Simulation summary

- Ni: optB86b-vdW G_iso 101 GPa, isotropic Young's modulus 261 GPa, isotropic transverse contraction ratio 0.297, elastic modulus C11 298 GPa, elastic modulus C12 172 GPa, elastic modulus C13 172 GPa; vs experiment: shear modulus = 75.8 GPa (293 K), Young's modulus = 215 GPa (purity above 98%), Poisson's ratio = 0.31 (fcc), C11 = 246.5 GPa (fcc), C12 = 147 GPa (fcc, single crystal)
- Nb2SnC MAX phase: HSE06+D3 G_iso 107 GPa, isotropic Young's modulus 273 GPa, isotropic transverse contraction ratio 0.278, elastic modulus C11 315 GPa, elastic modulus C12 119 GPa, elastic modulus C13 163 GPa; vs experiment: Young's modulus = 216 GPa (211 MAX phase)
- xenotime TbPO4: DFT (PBE) G_iso 58.8 GPa, isotropic Young's modulus 154 GPa, isotropic transverse contraction ratio 0.309, elastic modulus C11 243 GPa, elastic modulus C12 26.6 GPa, elastic modulus C13 91.9 GPa
- ZnSe: DFT (LDA) G_iso 31.1 GPa, isotropic Young's modulus 81.6 GPa, isotropic transverse contraction ratio 0.310, elastic modulus C11 97.2 GPa, elastic modulus C12 58.6 GPa, elastic modulus C13 58.6 GPa; vs experiment: shear modulus = 29.1 GPa, Young's modulus = 70.3 GPa (polycrystal, CVD), Poisson's ratio = 0.29, C11 = 89.5 GPa (cubic, single crystal, 300 K, ultrasonic), C12 = 48.81 GPa (cubic, single crystal, 298 K)
- orthorhombic CsPbBr3: HSEsol G_iso 7.16 GPa, isotropic Young's modulus 19.1 GPa, isotropic transverse contraction ratio 0.335, elastic modulus C11 31.0 GPa, elastic modulus C12 12.2 GPa, elastic modulus C13 18.0 GPa; vs experiment: Young's modulus = 15.8 GPa
- MgO (space group Fm-3m): r2SCAN+D4 G_iso 138 GPa, isotropic Young's modulus 326 GPa, isotropic transverse contraction ratio 0.179, elastic modulus C11 319 GPa, elastic modulus C12 94.2 GPa, elastic modulus C13 94.2 GPa; vs experiment: shear modulus = 130.8 GPa, Young's modulus = 303.4 GPa (ceramic), Poisson's ratio = 0.18 (rock salt, 293 K), C11 = 299 GPa (rock salt, single crystal, 300 K, rectangular parallelepiped resonance), C12 = 95.36 GPa
- spinel ZnCr2S4 (space group Fd-3m, No. 227): DFT (r2SCAN) G_iso 47.1 GPa, isotropic Young's modulus 121 GPa, isotropic transverse contraction ratio 0.290, elastic modulus C11 145 GPa, elastic modulus C12 72.0 GPa, elastic modulus C13 72.0 GPa
- corundum-type V2O3 (space group R-3c, No. 167): hybrid DFT (HSE06) G_iso 97.6 GPa, isotropic Young's modulus 256 GPa, isotropic transverse contraction ratio 0.312, elastic modulus C11 356 GPa, elastic modulus C12 156 GPa, elastic modulus C13 166 GPa; vs experiment: shear modulus = 81.2 GPa (α-Al2O3 type (trigonal), single crystal, 298 K, Hill average, ultrasonic pulse), Poisson's ratio = 0.294 (α-Al2O3 type (trigonal), single crystal, 298 K, Hill average, ultrasonic pulse), C11 = 256 GPa (high-temperature metallic phase, 273 K), C12 = 71 GPa (trigonal, single crystal, 293 K, ultrasonic), C13 = 148 GPa (trigonal, single crystal, 293 K, ultrasonic)
- pyrite-type NiS2 (space group Pa-3, No. 205): B3LYP G_iso 57.3 GPa, isotropic Young's modulus 138 GPa, isotropic transverse contraction ratio 0.203, elastic modulus C11 148 GPa, elastic modulus C12 42.1 GPa, elastic modulus C13 42.1 GPa
- L12 Cu3Au (space group Pm-3m): MS2 G_iso 58.4 GPa, isotropic Young's modulus 157 GPa, isotropic transverse contraction ratio 0.346, elastic modulus C11 215 GPa, elastic modulus C12 148 GPa, elastic modulus C13 148 GPa; vs experiment: C11 = 190.7 GPa (single crystal), C12 = 135 GPa (L1_2, single crystal, 298 K); Cu3Au (fcc, Fm-3m): Young's modulus = 114.74 GPa (polycrystal)
- ZnCr2O4 (space group Fd-3m): HSEsol G_iso 84.1 GPa, isotropic Young's modulus 223 GPa, isotropic transverse contraction ratio 0.327, elastic modulus C11 302 GPa, elastic modulus C12 171 GPa, elastic modulus C13 171 GPa
- antifluorite Mg2Sn: HSEsol G_iso 35.6 GPa, isotropic Young's modulus 85.5 GPa, isotropic transverse contraction ratio 0.200, elastic modulus C11 89.2 GPa, elastic modulus C12 26.8 GPa, elastic modulus C13 26.8 GPa; vs experiment: shear modulus = 34.2 GPa (single crystal, isotropic average of measured single-crystal elastic constants), C11 = 82.4 GPa (sound velocities), C12 = 20.8 GPa (sound velocities)
- infinite-layer LaNiO2: DFT (LDA) G_iso 81.9 GPa, isotropic Young's modulus 214 GPa, isotropic transverse contraction ratio 0.305, elastic modulus C11 356 GPa, elastic modulus C12 142 GPa, elastic modulus C13 100 GPa
- C15 YAl2: r2SCAN+D3 G_iso 71.5 GPa, isotropic Young's modulus 169 GPa, isotropic transverse contraction ratio 0.181, elastic modulus C11 196 GPa, elastic modulus C12 34.2 GPa, elastic modulus C13 34.2 GPa; vs experiment: C11 = 171 GPa
- α-Ti3AlC2: DFT (PBEsol) G_iso 135 GPa, isotropic Young's modulus 319 GPa, isotropic transverse contraction ratio 0.184, elastic modulus C11 375 GPa, elastic modulus C12 81.5 GPa, elastic modulus C13 74.6 GPa; vs experiment: shear modulus = 124 GPa (295 K, pulse-echo ultrasound), Young's modulus = 297 GPa, Poisson's ratio = 0.2 (295 K, pulse-echo ultrasound)
- fcc Pb: BEEF-vdW G_iso 11.0 GPa, isotropic Young's modulus 30.0 GPa, isotropic transverse contraction ratio 0.361, elastic modulus C11 43.8 GPa, elastic modulus C12 32.0 GPa, elastic modulus C13 32.0 GPa; vs experiment: shear modulus = 5.59 GPa (293 K, typical value), Young's modulus = 16 GPa (fcc, 298 K), Poisson's ratio = 0.45 (298 K), C11 = 46.6 GPa (fcc), C12 = 39.2 GPa (fcc)
- EuF2 (space group Fm-3m, No. 225): r2SCAN0 G_iso 34.7 GPa, isotropic Young's modulus 90.5 GPa, isotropic transverse contraction ratio 0.306, elastic modulus C11 128 GPa, elastic modulus C12 52.8 GPa, elastic modulus C13 52.8 GPa; vs experiment: shear modulus = 30.79 GPa (fluorite, single crystal, 300 K, Hill average of single-crystal constants, ultrasonic pulse), Poisson's ratio = 0.294 (fluorite, single crystal, 300 K, Hill average of single-crystal constants, ultrasonic pulse), C11 = 107.4 GPa (fluorite, single crystal, 300 K, ultrasonic), C12 = 43.4 GPa (fluorite, single crystal, 300 K, ultrasonic)
- uvarovite (Ca3Cr2Si3O12): r2SCAN+U G_iso 95.5 GPa, isotropic Young's modulus 239 GPa, isotropic transverse contraction ratio 0.253, elastic modulus C11 310 GPa, elastic modulus C12 86.6 GPa, elastic modulus C13 86.6 GPa; vs experiment: shear modulus = 92 GPa (uvarovite garnet), C11 = 304 GPa (uvarovite, garnet, single crystal, 298 K), C12 = 91 GPa (uvarovite, garnet, single crystal, 298 K)
- β-K2SO4: HSEsol G_iso 16.1 GPa, isotropic Young's modulus 41.4 GPa, isotropic transverse contraction ratio 0.286, elastic modulus C11 59.1 GPa, elastic modulus C12 22.0 GPa, elastic modulus C13 20.4 GPa; vs experiment: shear modulus = 17.4 GPa, Young's modulus = 44.1 GPa, Poisson's ratio = 0.27
- rocksalt BaS: LAK G_iso 26.7 GPa, isotropic Young's modulus 67.0 GPa, isotropic transverse contraction ratio 0.256, elastic modulus C11 99.4 GPa, elastic modulus C12 19.0 GPa, elastic modulus C13 19.0 GPa
- fluorite-type SrCl2 (space group Fm-3m, No. 225): DFT (PBE) G_iso 13.3 GPa, isotropic Young's modulus 35.2 GPa, isotropic transverse contraction ratio 0.326, elastic modulus C11 66.9 GPa, elastic modulus C12 17.1 GPa, elastic modulus C13 17.1 GPa; vs experiment: shear modulus = 16.1 GPa (fluorite), Poisson's ratio = 0.292, C11 = 70.2 GPa, C12 = 16 GPa (fluorite, single crystal, 300 K, ultrasonic)
- CdTe: MS2 G_iso 14.0 GPa, isotropic Young's modulus 37.6 GPa, isotropic transverse contraction ratio 0.344, elastic modulus C11 51.5 GPa, elastic modulus C12 34.6 GPa, elastic modulus C13 34.6 GPa; vs experiment: shear modulus = 14.2 GPa, Young's modulus = 37 GPa (zincblende), Poisson's ratio = 0.41 (zincblende), C11 = 53.8 GPa (293 K), C12 = 36.8 GPa (cubic, single crystal)
- tetragonal NaBH4 (space group P42/nmc, No. 137): SCAN G_iso 12.1 GPa, isotropic Young's modulus 31.1 GPa, isotropic transverse contraction ratio 0.289
- rhombohedral BiFeO3 (space group R3c, No. 161): r2SCAN+D4 G_iso 39.8 GPa, isotropic Young's modulus 107 GPa, isotropic transverse contraction ratio 0.346, elastic modulus C11 231 GPa, elastic modulus C12 128 GPa, elastic modulus C13 52.9 GPa; vs experiment: C11 = 215 GPa (by acoustic pump-probe spectroscopy, on a single crystal)
- alpha-BeH2 (space group Ibam, No. 72): rVV10 G_iso 25.0 GPa, isotropic Young's modulus 56.9 GPa, isotropic transverse contraction ratio 0.139, elastic modulus C11 48.4 GPa, elastic modulus C12 2.2 GPa, elastic modulus C13 3.2 GPa
- CdSb (space group Pbca, No. 61): r2SCAN+rVV10 G_iso 21.9 GPa, isotropic Young's modulus 57.2 GPa, isotropic transverse contraction ratio 0.307, elastic modulus C11 73.7 GPa, elastic modulus C12 37.2 GPa, elastic modulus C13 32.3 GPa
- Tl3AsSe3 (space group R3m, No. 160): rVV10 G_iso 6.16 GPa, isotropic Young's modulus 17.0 GPa, isotropic transverse contraction ratio 0.383, elastic modulus C11 31.4 GPa, elastic modulus C12 19.3 GPa, elastic modulus C13 21.3 GPa; vs experiment: C11 = 33.9 GPa (acoustic velocity)
- rocksalt SrSe: DFT (PBE) G_iso 27.2 GPa, isotropic Young's modulus 66.8 GPa, isotropic transverse contraction ratio 0.230, elastic modulus C11 93.1 GPa, elastic modulus C12 15.3 GPa, elastic modulus C13 15.3 GPa
- goslarite (ZnSO4·7H2O): revTPSS G_iso 11.5 GPa, isotropic Young's modulus 29.7 GPa, isotropic transverse contraction ratio 0.291, elastic modulus C11 38.4 GPa, elastic modulus C12 18.0 GPa, elastic modulus C13 17.9 GPa
- NbFeSb (space group F-43m, No. 216): optB86b-vdW G_iso 82.8 GPa, isotropic Young's modulus 214 GPa, isotropic transverse contraction ratio 0.295, elastic modulus C11 325 GPa, elastic modulus C12 99.3 GPa, elastic modulus C13 99.3 GPa
- AlO(OH) (space group Pmn21): RPBE G_iso 112 GPa, isotropic Young's modulus 258 GPa, isotropic transverse contraction ratio 0.149, elastic modulus C11 376 GPa, elastic modulus C12 60.2 GPa, elastic modulus C13 97.7 GPa; vs experiment: shear modulus = 145.2 GPa (single crystal, Brillouin scattering)
- Mo2N (space group I41/amd): DFT (LDA) G_iso 117 GPa, isotropic Young's modulus 314 GPa, isotropic transverse contraction ratio 0.344, elastic modulus C11 628 GPa, elastic modulus C12 172 GPa, elastic modulus C13 250 GPa; vs experiment: Mo2N (fcc, Fm-3m): Young's modulus = 401 GPa (film, nanoindentation)